Calculated properties

Calculations on Y15PbN16 [Im-3m, no. 229] with HSE06 yield a calculated widest gap near the Fermi level of 0.275 eV and a calculated gap between filled and empty levels of 0.000 eV.
Experiment gives undoped YTaO4 (C2/c) a band gap of 5.0 eV (transmittance). With r²SCAN+rVV10, we obtain for a C-for-O substitution (3-fold site) in M-yttrium orthotantalate [C2/c, no. 15] (6.25% C) a calculated widest gap near the Fermi level of 1.627 eV and a calculated gap between filled and empty levels of 1.627 eV.
Calculations on a Sr-for-K substitution in KYRuH6 [F-43m, no. 216] (1 in 8) with r2SCAN (remark: doubtful: the moment doesn't fit the electron count, so bands are partly filled on this k-mesh) yield a calculated widest gap near the Fermi level of 2.518 eV and a calculated gap between filled and empty levels of 0.000 eV.
With r²SCAN+rVV10, we obtain for a Cd-for-Al substitution in GeAl2O4 [Ama2, no. 40] (1 in 12) a calculated widest gap near the Fermi level of 2.447 eV and a calculated gap between filled and empty levels of 1.328 eV.
With N12-SX, we obtain for neutral antisite Mg on the Hf sublattice in Mg2HfO4 [I41/amd, no. 141] (28-atom cell) a calculated widest gap near the Fermi level of 4.465 eV, a calculated gap between filled and empty levels of 1.036 eV, a net spin moment of the cell of 2 μB and a largest spin moment on one atom of 0.402 μB.
Calculations on a neutral vacancy on the Se sublattice in nickel(II) selenite (NiSeO3) [Pnma, no. 62] (40-atom cell) with HSE12 (remark: not the ground state) yield a calculated widest gap near the Fermi level of 2.026 eV, a calculated gap between filled and empty levels of 2.026 eV, a net spin moment of the cell of 20 μB and a largest spin moment on one atom of 1.819 μB.
As measured, undoped MoO3 (Pnma) has a band gap of 2.8 eV (powder, diffuse reflectance). With r²SCAN+rVV10, we obtain for a Bi-for-Mo substitution in molybdic oxide-II (25% Bi) a calculated widest gap near the Fermi level of 1.172 eV and a calculated gap between filled and empty levels of 1.172 eV.
In the lab, undoped Sr3Sc2Cu2O5Se2 (I4/mmm) shows a band gap of 2.9 eV. Calculations on a S-for-Se substitution in Sr3Sc2Cu2O5Se2 [I4/mmm, no. 139] (1 in 4) with PBE0 yield a calculated widest gap near the Fermi level of 3.558 eV and a calculated gap between filled and empty levels of 3.558 eV.
With PBEsol, we obtain for Mg3CdZn2Te6 [P1, no. 1] a calculated widest gap near the Fermi level of 1.404 eV and a calculated gap between filled and empty levels of 1.404 eV.
Calculations on neutral H in an interstitial position in mercury chromite (HgCr2O4) [I41/amd, no. 141] (28-atom cell) with HSE06 yield a calculated widest gap near the Fermi level of 2.229 eV and a calculated gap between filled and empty levels of 0.000 eV.
With vdW-DF-cx, we obtain for VNbW2O10 [P4mm, no. 99] a calculated widest gap near the Fermi level of 2.151 eV and a calculated gap between filled and empty levels of 0.000 eV.
Calculations on neutral antisite Ga on the Al sublattice (site 2 of 4) in InGa3Al4P8 [R3m, no. 160] (48-atom cell) with HSE06 yield a calculated widest gap near the Fermi level of 1.893 eV and a calculated gap between filled and empty levels of 1.893 eV.
Calculations on Ti substituting for Al in Ca4Al6O13 [I-43m] (1 in 12) with PBEsol yield a calculated widest gap near the Fermi level of 3.864 eV and a calculated gap between filled and empty levels of 0.000 eV.
With HSE06, we obtain for a neutral vacancy on the S sublattice (3-fold site) in PbCd5S2Se4 [Cm, no. 8] (36-atom cell) a calculated widest gap near the Fermi level of 1.486 eV and a calculated gap between filled and empty levels of 1.486 eV.
Experimentally, undoped MgSe (zincblende, F-43m) has a band gap of 4.0 eV. Calculations on a Cr-for-Mg substitution in zincblende magnesium selenide (3.7% Cr) with PBEsol yield a calculated widest gap near the Fermi level of 0.962 eV and a calculated gap between filled and empty levels of 0.000 eV.
Calculations on a Pb-for-Ag substitution in lunar caustic (AgNO3) [P21212, no. 18] (1 in 8) with AM05 yield a calculated widest gap near the Fermi level of 1.687 eV and a calculated gap between filled and empty levels of 0.000 eV.
Calculations on a neutral P interstitial in Ga5Al3P8 [Pmm2, no. 25] (32-atom cell) with PBEsol+D3(BJ) yield a calculated widest gap near the Fermi level of 0.425 eV and a calculated gap between filled and empty levels of 0.000 eV.
With HSE06, we obtain for SnBi4S7 [P-3m1, no. 164] a calculated widest gap near the Fermi level of 1.079 eV and a calculated gap between filled and empty levels of 1.079 eV.
In the lab, undoped CdGeP2 (chalcopyrite, I-42d) shows a band gap of 1.8 eV (298 K). Calculations on a F-for-P substitution in chalcopyrite cadmium germanium diphosphide (1 in 16) with mBJ yield a calculated widest gap near the Fermi level of 1.039 eV and a calculated gap between filled and empty levels of 1.039 eV.
Measurements on undoped SiSe2 (phase not stated) find a band gap of 2.4 eV. Calculations on a Pb-for-Si substitution (site 2 of 2) in silicon(IV) selenide (SiSe2) [P21/c, no. 14] (1 in 8) with HSE06 (remark: doubtful) yield a calculated widest gap near the Fermi level of 1.514 eV.
With HSE06+D3(BJ), we obtain for a Pd-for-Si substitution in silicon(IV) sulfide (SiS2) [P21/c, no. 14] (1 in 12) (remark: doubtful) a calculated widest gap near the Fermi level of 1.619 eV.
Calculations on a neutral vacancy on the Si sublattice in K3SiTe3 [C2/m, no. 12] (28-atom cell) with LDA yield a calculated widest gap near the Fermi level of 0.823 eV and a calculated gap between filled and empty levels of 0.823 eV.
With RS-DDH, we obtain for a neutral vacancy on the P sublattice (site 3 of 5) in In2Al3P5 [Cm, no. 8] (30-atom cell) a calculated widest gap near the Fermi level of 0.833 eV, a calculated gap between filled and empty levels of 0.518 eV, a net spin moment of the cell of 1 μB and a largest spin moment on one atom of 0.132 μB.
Calculations on TiVO3 [R-3, no. 148] with HSE06 yield a calculated widest gap near the Fermi level of 1.770 eV, a calculated gap between filled and empty levels of 1.770 eV and a largest spin moment on one atom of 2.247 μB.
With DD-RSH-CAM, we obtain for neutral antisite S on the Sn sublattice (site 3 of 3) in Sn3GeSSe7 [P3m1, no. 156] (48-atom cell) a calculated widest gap near the Fermi level of 0.853 eV and a calculated gap between filled and empty levels of 0.853 eV.
Experimentally, undoped SrHfO3 (cubic perovskite, Pm-3m) has a band gap of 6.1 eV. With r2SCAN, we obtain for an Au-for-Hf substitution in tetragonal perovskite strontium hafnium oxide (1 in 8) a calculated widest gap near the Fermi level of 1.983 eV and a calculated gap between filled and empty levels of 0.000 eV.
Calculations on an As-for-Se substitution (site 2 of 3) in Cd7Se6Te [I-4m2, no. 119] (1 in 12) with r2SCAN yield a calculated widest gap near the Fermi level of 0.743 eV and a calculated gap between filled and empty levels of 0.000 eV.
Calculations on Sn3GeSi2 [Cm, no. 8] with r2SCAN yield a calculated widest gap near the Fermi level of 0.327 eV and a calculated gap between filled and empty levels of 0.327 eV.
In the lab, ZnSnAs2 (I-42d) shows a band gap of 0.59 eV (single crystal). With PBE0, we obtain for chalcopyrite zinc tin diarsenide a calculated widest gap near the Fermi level of 1.257 eV and a calculated gap between filled and empty levels of 1.257 eV.
When undoped SrSnO3 (orthorhombic perovskite, Pnma) is measured, the band gap is 4.27 eV (indirect). Calculations on a Rh-for-Sn substitution in strontium tin oxide (SrSnO3) [Imma, no. 74] (25% Rh) with r2SCAN yield a calculated widest gap near the Fermi level of 0.846 eV and a calculated gap between filled and empty levels of 0.000 eV.
Calculations on C substituting for Si (site 6 of 8) in Sn3GeSi8 [P3m1] (1 in 24) with HISS yield a calculated widest gap near the Fermi level of 0.290 eV and a calculated gap between filled and empty levels of 0.290 eV.
Calculations on a neutral vacancy on the Se sublattice (site 2 of 2) in CdZn7Se2Te6 [Pmm2, no. 25] (32-atom cell) with PBEsol0 yield a calculated widest gap near the Fermi level of 2.676 eV and a calculated gap between filled and empty levels of 2.676 eV.